[r2SCAN-D4//ωB97X-D3(BJ)] gaseous SiHFClBr, name: bromochlorofluorosilane (remark: not checked against measurements): adiabatic electron affinity = 0.68 eV, anion vertical detachment energy = 2.70 eV
[CCSD(T)//ωB97X-D3(BJ)] the gas-phase dissociative ionization e⁻ + InH(NEt2) → In(NEt2)⁺ + H + 2 e⁻ (remark: not checked against measurements): thermochemical threshold energy at 0 K = 7.85 eV
[RPBE//rev-vdW-DF2] SiICH2CHCH2* dissociation into CH2CHCH2* and SiI* on the Co/Si-terminated CoSi(100) surface (remark: not checked against measurements): reaction energy (each species adsorbed separately) = 0.15 eV
[rev-vdW-DF2] hcp cobalt (remark: only collinear orders in a small cell were searched): net magnetic moment per formula unit = 1.58 μB, largest atomic moment = 1.58 μB; vs observed: ordered moment 1.71 μB (powder, for Co)
[CCSD(T)//ωB97X-D3(BJ)] the gas-phase dissociation BMe2(OSiH3) → BMe(OSiH3) + CH3 (remark: not checked against measurements): bond dissociation energy at 0 K = 4.33 eV
[transition-state theory on r2SCAN+rVV10] hydroxylated ZrO2(-111) in the monoclinic phase, with 4.5 bridging OH/nm², reaction HfCp2Me2 → Hf(C5H5)2Me* + Me* (HfCp2Me2 = bis(cyclopentadienyl)dimethylhafnium), 1.33 nm² periodic slab, gas held at 10 Pa (remark: this method missed its lab check on sticking probabilities; a lower path may exist; includes a rearrangement of the surface; the product can fall back, so it assumes a further step that takes 1 s; with estimated vibrations): log10 of the net rate per site in s⁻¹, ignoring competing reactions (150 °C) = -0.6, log10 of the net rate per site in s⁻¹, ignoring competing reactions (250 °C) = -3.4, log10 of the net rate per site in s⁻¹, ignoring competing reactions (350 °C) = -5.3, log10 of the net rate per site in s⁻¹, ignoring competing reactions (450 °C) = -6.7
[rev-vdW-DF2 on r2SCAN+rVV10 geometries] Si28B6P4O75 model of BPSG with three B and two P for every 14 Si, reaction P-O + H2 → P-H + H-O of one molecule with one P-O bond, single reaction site chosen for low E_product, 1.57 Å bond, first shell of attacked P: 4 O, of leaving O: 1 P and 1 Si, θ(P–O–Si) = 163° (remark: the same calculation in r2SCAN+rVV10 missed its lab check on reaction energies; the glass is a bond-switching model): reaction energy (from the free gas and the empty glass, negative if favourable) = -0.14 eV
[PBEsol + Boltzmann transport] orthorhombic NbPd2 (Immm, No. 71) (remark: the same calculation in r2SCAN missed its lab check): phonon-limited resistivity at 295 K (along a) = 8.49 μΩ cm, phonon-limited resistivity at 295 K (along b) = 9.45 μΩ cm, phonon-limited resistivity at 295 K (along c) = 19.2 μΩ cm, phonon-limited resistivity at 295 K (averaged over directions) = 10.9 μΩ cm
[r2SCAN-D4//PBE0-D3(BJ)] gas-phase reaction Al(CH3CH(CH2)CH3)2(hfac) → Al(CF2C(O)CHC(CF3)O)(CH3CH(CH2)CH3) + CH3CH(CH2F)CH3, hfac: hexafluoroacetylacetonate (remark: not checked against measurements): reaction enthalpy at 298 K = 117.7 kJ/mol
[ωB97M-V//ωB97X-D3(BJ)] gas-phase dissociation MoCp(OMe)⁺ → Mo(OMe)⁺ + Cp (remark: not checked against measurements): dissociation energy at 0 K = 5.31 eV
[r²SCAN] amorphous In-Ga-Zn-O (In:Ga:Zn = 1:1:4), O atom (bonded to 1 In and 3 Zn; 2.76 Å from the defect) at interstitial H (charge -1; as H on metal; nearest metals Zn at 1.7 Å, Zn at 1.7 Å, In at 2.8 Å, Ga at 3.0 Å and Zn at 3.4 Å) (remark: such values missed their lab check; a learned potential made the glass; usually not the lowest form at this charge): quadrupole coupling C_Q of ¹⁷O = 1.99 MHz, field-gradient asymmetry η = 0.27
[r²SCAN] cubic tantalum (Ta) (Im-3m, No. 229), Nb replacing Ta at the peak of the γ-surface path for a 1/2[1-11] displacement on (110): Bader charge of Nb (on the site nearest the fault plane) = 0.13 e, distance from Nb to its nearest atom (on the site nearest the fault plane) = 2.855 Å, Bader charge of Nb (far from the fault) = 0.15 e, distance from Nb to its nearest atom (far from the fault) = 2.851 Å, relaxation volume (far from the fault) = 0.0 Å³
[r²SCAN] β-silicon nitride (P6_3/m, No. 176), Si-site Au (Au(Si)), net charge -3, off-centre Au in the optimised geometry: distance from Au to N (the nearest N among the neighbors of Au and of its starting site) = 2.01 Å, stretching force constant between Au and N (the nearest N among the neighbors of Au and of its starting site) = 15.5 eV/Å², distance from Au to N (the 2nd nearest N among the neighbors of Au and of its starting site) = 2.06 Å, stretching force constant between Au and N (the 2nd nearest N among the neighbors of Au and of its starting site) = 14.1 eV/Å², distance from Au to N (the 3rd nearest N among the neighbors of Au and of its starting site) = 2.27 Å, stretching force constant between Au and N (the 3rd nearest N among the neighbors of Au and of its starting site) = 5.0 eV/Å²
[r2SCAN+rVV10] anatase cell of 8 TiO2 units with scandium replacing 1 of the titanium atoms and 1 H in the interstices, most stable arrangement identified, cell fully relaxed at 0 GPa (remark: this method missed its lab check; these methods wrongly put other TiO2 phases below rutile): energy relative to the rutile phase = 23.3 meV per formula unit
[ωB97M-V//ωB97X-D3(BJ)] gaseous RuH2Cl2⁺, rearranged, cation of: dichlorodihydridoruthenium: ground-state spin multiplicity = 4
[DD-r2SCAN] m-hafnium oxide, O-site P (P(O)), 3-fold Hf-coordinated O site, mean distance 2.08 Å, total magnetic moment 0 μB for q = +3 and 1 μB for q = +2, metastable configuration for q = +3 (remark: it has rearranged away from the named sites; one charge is never the lowest (negative U); one vibration describes it poorly; such values missed their lab check): Huang Rhys factor (charge +3, from the geometry of charge +2) = 37, effective phonon energy (charge +3, along the +3/+2 configuration coordinate) = 58 meV, Huang Rhys factor (charge +2, from the geometry of charge +3) = 51, effective phonon energy (charge +2, along the +3/+2 configuration coordinate) = 27 meV, emission width at 0 K (electron capture at charge +3) = 0.41 eV
[PBEsol (partly with r2SCAN force constants) + T-matrix and Boltzmann transport] alpha-germanium, substitutional Pd dopant (Pd(Ge)), neutral, defect concentration 1 × 10²⁰ cm⁻³ (remark: the same calculation in r2SCAN missed its lab check; the change in the bonds probably reaches beyond the atoms calculated; rough, as its electronic state depends on the k-points; the host's gap nearly or wholly closes in this functional; rough, as an atom is too loosely held to be harmonic; the force constants are rough): lattice thermal conductivity at 200 K = 17.9 W/(m K), lattice thermal conductivity at 400 K = 12.5 W/(m K), lattice thermal conductivity at 600 K = 9.57 W/(m K)
[ωB97M-V//ωB97X-D3(BJ)] gas-phase dissociative electron attachment e⁻ + Se(OMe) → Se + OCH3⁻ (remark: not checked against measurements): thermochemical threshold energy at 0 K = 0.87 eV
[r2SCAN+rVV10] wurtzite GaN doped with 33.3% Sc on the cation sites, with the dopants aligned in continuous columns along the c axis, no applied stress, Ga32Sc16N48 supercell, polarity inversion in 48 f.u. via the lowest-energy unconstrained route found (remark: not checked against measurements): switching barrier = 92.0 meV per formula unit
[LDA] polar orthorhombic ZrO2 (S.G. 29, Pca21), 3.12% O site vacancies, uncompensated, Zr32O62 supercell, -2% biaxial strain in the (111) film plane, monodomain, long axis in direction 1 and fluorite-referenced polarization in direction 3 (remark: not checked against measurements): elastic constant C11 = 427 GPa, elastic constant C22 = 382 GPa, elastic constant C33 = 299 GPa, elastic constant C23 = 124 GPa, elastic constant C13 = 139 GPa, elastic constant C12 = 195 GPa
[r2SCAN+rVV10] initially bare Ir(111), after adsorbing 1.3 Br per nm², 0.76 nm² cell (remark: from a provisional projection): mean ICOHP of the intact back bonds to Ir before the modification (surface Ir bonded to 1 Br of the added atoms) = -1.53 eV, mean ICOHP of the intact back bonds to Ir after the modification (surface Ir bonded to 1 Br of the added atoms) = -1.44 eV
[r2SCAN+rVV10//rev-vdW-DF2] the reaction Si3H8* → SiH3SiHSiH3* + H* on Si-terminated TaSi2(10-12) (remark: not checked against measurements; an adsorbate has partly split): reaction energy (each species adsorbed separately) = -0.89 eV
[harmonic transition-state theory on RPBE//rev-vdW-DF2] the reaction CH2CO* → CH2C* + O* on Mo(110): log10 of the forward rate constant in s⁻¹ (200 °C) = 8.0, log10 of the forward rate constant in s⁻¹ (300 °C) = 8.9, log10 of the forward rate constant in s⁻¹ (400 °C) = 9.6, log10 of the backward rate constant in s⁻¹ (300 °C, per site at unit coverages) = -4.9, log10 of the reaction probability per collision from the gas (300 °C) = 0.0
[rev-vdW-DF2 on r2SCAN+rVV10 geometries] one H2 molecule on free-standing graphene with a divacancy whose 4 rim atoms are replaced by O (remark: r2SCAN+rVV10 missed its lab check on the few such cases measured): adsorption energy (in its physisorption well, negative if bound) = -0.073 eV